DFT results

1. BaCd2Sb2 [Cmc21]: PBE+D3 E_f -0.49 eV/atom
2. alpha′-Ag3In: PBE+D3(BJ) mean atomic volume 18.0 A^3/atom [lab value: volume 17.79 Å³/atom (diffraction)]